Compound, Symmetry, Method, Remark, Result, expt.
UPtIn, P-62m, r2SCAN, -, maximum local moment m_max 2.39 μB; spontaneous magnetization 0.00 T; absolute spin polarisation at the Fermi level 0.0 %; energetic preference for ferromagnetism over the lowest-lying alternative ordering -6 meV per magnetic atom, "saturation moment per atom = 0.0833 μB (Fe2P type, polycrystal, 4.2 K, spontaneous moment)"
GeVO4, "I41md, tetragonal", r2SCAN+rVV10, -, maximum local moment m_max 0.80 μB; spontaneous magnetization 0.00 T; energetic preference for ferromagnetism over the lowest-lying alternative ordering -4 meV per magnetic atom, -
CsNiO2, "C2/c, monoclinic", r2SCAN, -, maximum local moment m_max 0.66 μB; spontaneous magnetization 0.00 T; energetic preference for ferromagnetism over the lowest-lying alternative ordering 0.0 meV per magnetic atom, -
NaFeF3, "Pnma, orthorhombic", r2SCAN+U, -, maximum local moment m_max 3.44 μB; spontaneous magnetization 0.00 T; energetic preference for ferromagnetism over the lowest-lying alternative ordering -26 meV per magnetic atom, "ordered moment = 4.242 μB (for Fe, powder neutron diffraction)"
La2MgVO6, "R-3, rhombohedral", r2SCAN+U, -, maximum local moment m_max 0.79 μB; spontaneous magnetization 0.10 T; energetic preference for ferromagnetism over the lowest-lying alternative ordering 3 meV per magnetic atom, -
LiV2H4, "C2/m, monoclinic", r2SCAN, -, maximum local moment m_max 1.39 μB; spontaneous magnetization 0.00 T; absolute spin polarisation at the Fermi level 0.0 %; energetic preference for ferromagnetism over the lowest-lying alternative ordering -226 meV per magnetic atom, -
RbMnO2, "P21/m, monoclinic", r2SCAN+rVV10, -, maximum local moment m_max 3.13 μB; spontaneous magnetization 0.00 T; energetic preference for ferromagnetism over the lowest-lying alternative ordering -84.6 meV per magnetic atom, -
NiOsSe4, "P21/c, monoclinic", r2SCAN, -, maximum local moment m_max 1.16 μB; spontaneous magnetization 0.00 T; absolute spin polarisation at the Fermi level 0.0 %; energetic preference for ferromagnetism over the lowest-lying alternative ordering -79 meV per magnetic atom, -
LaCrF6, "R-3m, rhombohedral", r2SCAN+U, -, maximum local moment m_max 2.39 μB; spontaneous magnetization 0.36 T; energetic preference for ferromagnetism over the lowest-lying alternative ordering 0.0 meV per magnetic atom, -
Rb5FeO4, "Pmn21, orthorhombic", r2SCAN, -, maximum local moment m_max 3.62 μB; spontaneous magnetization 0.00 T; energetic preference for ferromagnetism over the lowest-lying alternative ordering -2 meV per magnetic atom, -
Na3Fe(PO4)2, "C2/c, monoclinic", r2SCAN+U, -, maximum local moment m_max 4.06 μB; spontaneous magnetization 0.00 T; energetic preference for ferromagnetism over the lowest-lying alternative ordering -6 meV per magnetic atom, "saturation moment per atom = 0.375 μB (powder, in a saturating field, 1.4 K, pulsed-field magnetisation to 50 T)"
Mn3Fe8AlS16, "P2/m, monoclinic", r2SCAN, -, maximum local moment m_max 3.99 μB; spontaneous magnetization 0.32 T; absolute spin polarisation at the Fermi level 28 %; energetic preference for ferromagnetism over the lowest-lying alternative ordering -346 meV per magnetic atom, -
FeGe, "I-4m2, tetragonal", r2SCAN, -, maximum local moment m_max 2.83 μB; spontaneous magnetization 0.00 T; absolute spin polarisation at the Fermi level 0.0 %; energetic preference for ferromagnetism over the lowest-lying alternative ordering -52 meV per magnetic atom, "FeGe (cubic B20, P213): saturation moment per atom = 0.5 μB; FeGe (hexagonal, P6/mmm): ordered moment = 1.67 μB (for Fe, 4.2 K)"
FeSbO4, I41md, r2SCAN+U, -, maximum local moment m_max 4.00 μB; energetic preference for ferromagnetism over the lowest-lying alternative ordering -102 meV per magnetic atom, -
Mn2SCl2, "P-3m1, trigonal", r2SCAN+rVV10, -, maximum local moment m_max 4.36 μB; spontaneous magnetization 0.00 T; energetic preference for ferromagnetism over the lowest-lying alternative ordering -62.1 meV per magnetic atom, -
MgV8O9, P-1, r2SCAN, -, maximum local moment m_max 2.10 μB; spontaneous magnetization 0.00 T; energetic preference for ferromagnetism over the lowest-lying alternative ordering -416.9 meV per magnetic atom, -
LiNi3Ga2O8, "R-3m, rhombohedral", r2SCAN, -, maximum local moment m_max 0.86 μB; spontaneous magnetization 0.26 T; energetic preference for ferromagnetism over the lowest-lying alternative ordering 4.4 meV per magnetic atom, -
AgFeI4, "I-42m, tetragonal", r2SCAN+rVV10, -, maximum local moment m_max 3.69 μB; spontaneous magnetization 0.00 T; energetic preference for ferromagnetism over the lowest-lying alternative ordering -25.6 meV per magnetic atom, -
V3Ga, Fm-3m, PBE, -, maximum local moment m_max 1.24 μB; spontaneous magnetization 0.00 T; absolute spin polarisation at the Fermi level 0.0 %; energetic preference for ferromagnetism over the lowest-lying alternative ordering -48 meV per magnetic atom, -
MnFeOF5, "P1, triclinic", r2SCAN+rVV10, -, maximum local moment m_max 3.74 μB; spontaneous magnetization 0.00 T; energetic preference for ferromagnetism over the lowest-lying alternative ordering -118 meV per magnetic atom, -
CoCO3, "R-3c, rhombohedral", PBE, -, maximum local moment m_max 2.49 μB; spontaneous magnetization 0.00 T; energetic preference for ferromagnetism over the lowest-lying alternative ordering -22 meV per magnetic atom, "saturation magnetisation = 0.0603 T (in the basal plane, spontaneous weak ferromagnetic moment of canted antiferromagnet, not sublattice saturation)"
CoIBr, "Cc, monoclinic", r2SCAN+U, -, maximum local moment m_max 2.57 μB; spontaneous magnetization 0.00 T; energetic preference for ferromagnetism over the lowest-lying alternative ordering -27 meV per magnetic atom, -
Rb2CoPdF6, P4/mmm, r2SCAN+U, -, maximum local moment m_max 2.59 μB; spontaneous magnetization 0.00 T; energetic preference for ferromagnetism over the lowest-lying alternative ordering -174 meV per magnetic atom, -
Na4EuSi2Te6, "C2/m, monoclinic", PBE, -, maximum local moment m_max 6.88 μB; spontaneous magnetization 0.20 T; energetic preference for ferromagnetism over the lowest-lying alternative ordering 0.0 meV per magnetic atom, -
KMn2Cd2P3, R3m, r2SCAN+rVV10, -, maximum local moment m_max 3.97 μB; spontaneous magnetization 0.00 T; energetic preference for ferromagnetism over the lowest-lying alternative ordering -349 meV per magnetic atom, -
MnFe2O3(OH)3, "Pmn21, orthorhombic", r2SCAN+U, -, maximum local moment m_max 3.90 μB; spontaneous magnetization 0.00 T; energetic preference for ferromagnetism over the lowest-lying alternative ordering -145 meV per magnetic atom, -
BaFeS2, "C2/c, monoclinic", r2SCAN+rVV10, -, maximum local moment m_max 3.24 μB; spontaneous magnetization 0.00 T; energetic preference for ferromagnetism over the lowest-lying alternative ordering -25.6 meV per magnetic atom, -
MnNbI6, "Pnnm, orthorhombic", r2SCAN+U+rVV10, the magnetic order is undecided, maximum local moment m_max 4.55 μB; spontaneous magnetization 0.16 T; energetic preference for ferromagnetism over the lowest-lying alternative ordering 0.0 meV per magnetic atom, -
LiMn3O6, "P2/m, monoclinic", r2SCAN+U, -, maximum local moment m_max 3.32 μB; spontaneous magnetization 0.96 T; energetic preference for ferromagnetism over the lowest-lying alternative ordering 1.6 meV per magnetic atom, -
Ca4FeO5, "R-3m, rhombohedral", r2SCAN+U+rVV10, -, maximum local moment m_max 3.53 μB; spontaneous magnetization 0.00 T; energetic preference for ferromagnetism over the lowest-lying alternative ordering -13 meV per magnetic atom, -
RbCoCl3, "P4/mmm, tetragonal", r2SCAN+rVV10, -, maximum local moment m_max 2.50 μB; spontaneous magnetization 0.00 T; energetic preference for ferromagnetism over the lowest-lying alternative ordering -122 meV per magnetic atom, "RbCoCl3 (P63/mmc): ordered moment = 3.19 μB (for Co, 1.5 K, neutron powder diffraction)"
BiFeO4, P2/c, r2SCAN, -, maximum local moment m_max 3.79 μB; spontaneous magnetization 0.00 T; absolute spin polarisation at the Fermi level 0.0 %; energetic preference for ferromagnetism over the lowest-lying alternative ordering -111 meV per magnetic atom, -